Li3TlI4 (space group Cmmm)
functional: DFT-LDA
electron effective mass: 0.30 m_e

Ca2ZrTiO6 (space group C2/m), on the lattice of Sr2ZrTiO6
functional: r²SCAN
mean electronic relative permittivity: 4.885
long-wavelength refractive index (mean over directions): 2.210

MgCd2S3 (space group I-4m2, #119)
functional: GGA-PBEsol
bulk modulus: 60 GPa

NbNi3 (space group Pmmn, #59), (010) biaxial strain, ε = -1.6%
functional: HSE
theoretical band gap: 0.00 eV

YAu2Al2 (space group I4/mmm, #139)
functional: HSE
lowest optical phonon at the zone centre (negative if imaginary): 69.35 cm⁻¹

SrRuZnH6 (space group R3m, #160)
functional: PET-OMat-S+D3(BJ) (machine-learned potential)
shear modulus (Hill average): 14.79 GPa
Young's modulus (Hill average): 40.79 GPa
elastic constant C11: 114.5 GPa
elastic constant C12: 28.67 GPa
elastic constant C13: 34.81 GPa
elastic constant C33: 83.96 GPa

VNb2N3 (space group Cm)
functional: GGA-PBEsol
formation energy: -1.30 eV/atom

MgAlB4 (space group Immm)
functional: r²SCAN
electron-phonon coupling constant λ: 0.314
electrons' mean free path at 300 K: 35.67 nm

MnCo (space group Pmma), at 8 GPa
functional: optB86b-vdW
volume: 9.9 Å³/atom

TiSTe (space group P-6m2, #187), under 3 GPa
functional: r²SCAN+D3(BJ)
magnetic moment: 0.02 μB/atom

SrAuAs (space group P-6m2, #187), at the lattice parameters of SrAuP
functional: GGA-PBEsol
density of states within about 0.2 eV of the Fermi level: 0.301 states/eV per atom
mean Fermi velocity: 4.328 10⁵ m/s

AgCu2AsS4 (space group Pmn21)
functional: r²SCANh
theoretical smallest direct gap: 0.971 eV

Na2Li2Cd2Se3S (space group C2, #5)
functional: r²SCAN+D3(BJ)
formation energy: -1.07 eV/atom

AlB5P5As (space group Pm, #6), under uniaxial strain of +2% in the [010] direction
functional: PET-OMat-S (machine-learned potential)
volume: 13.6 Å³/atom

Ti4Fe (space group I4/m, #87), under 12 GPa
functional: r²SCAN-L
density of states within about 0.2 eV of the Fermi level: 1.193 states/eV per atom

HfSn3S3Se5 (space group P3m1, #156)
functional: r²SCAN+D3(BJ)
theoretical band gap: 0.79 eV

SnHfSiGeO7 (space group P1, #1), under uniaxial strain of -3.6% in the [001] direction
functional: HSE
theoretical smallest direct gap: 4.187 eV

Ti2Ta5W (space group C2, #5)
functional: r²SCAN
bulk modulus: 186 GPa

Al5PBi2Sb2 (space group Imm2, #44)
functional: r²SCAN
density: 4.832 g/cm³
mean distance to the nearest neighbour: 2.619 Å
lattice constant a: 4.318 Å
lattice constant b: 4.318 Å
lattice constant c: 30.50 Å
mean distance from the Bi site to its 4 nearest neighbours: 2.712 Å

HfGeSe4 (space group I41/a)
functional: r²SCAN
density: 6.873 g/cm³
mean distance to the nearest neighbour: 2.479 Å
lattice constant a: 6.267 Å
lattice constant c: 13.95 Å
mean distance from the Se site to its first shell of neighbours: 2.434 Å

InB4NAs4 (space group R3m, #160)
functional: GFN1-xTB (tight binding)
remark: without LO-TO splitting
highest zone-center phonon: 883 cm-1

ZnPt5P (space group P4/mmm)
functional: TM
volume: 14.8 Å³/atom

LuCuO2 (space group P63/mmc, #194)
functional: GGA-PBEsol
electron effective mass: 0.65 m_e

ScInSe2 (space group P63/mmc, #194)
functional: evGW@r²SCAN
theoretical smallest direct gap: 2.558 eV

In2Al2AsBi3 (space group P-4m2)
functional: TM
volume: 31.9 Å³/atom

ZrV3C4 (space group Pmm2, #25)
functional: PET-OMat-S (machine-learned potential)
remark: doubtful: it relaxed to a cell whose proportions differ from the given one's by over 8%
shear modulus (Hill average): 31.97 GPa
Young's modulus (Hill average): 89.59 GPa
Poisson's ratio (Hill average): 0.401
longitudinal speed of sound in a polycrystal: 6.304 km/s
transverse speed of sound in a polycrystal: 2.563 km/s
elastic Debye temperature: 372.7 K

Be2ZnCdSe4 (space group I-4, #82)
functional: HISS
remark: without LO-TO splitting
highest zone-center phonon: 517 cm-1

CuAl (space group P4mm, #99)
functional: PET-OMat-S (machine-learned potential)
volume: 13.5 Å³/atom
lab value: CuAl (C2/m): volume 14.03 Å³/atom (diffraction)

In4GaBAs6 (space group C222)
functional: SOGGA11
remark: doubtful: it includes the strain energy of another functional's geometry
formation energy: -0.04 eV/atom

In4NP2As (space group Cm, #8)
functional: HSE
formation energy: -0.12 eV/atom

hexagonal zinc telluride (space group P63mc, #186), [0001]–[1-100] shear strain: +3.38%
functional: r²SCAN
energy relative to the unstrained cell: 2.131 meV/atom
shear stress: 0.703 GPa

InBN2 (space group P-4m2, #115)
functional: r²SCAN
density: 6.361 g/cm³
mean distance to the nearest neighbour: 1.784 Å
mean distance from B to its 4 nearest neighbours: 1.674 Å
mean distance from In to its 4 nearest neighbours: 2.114 Å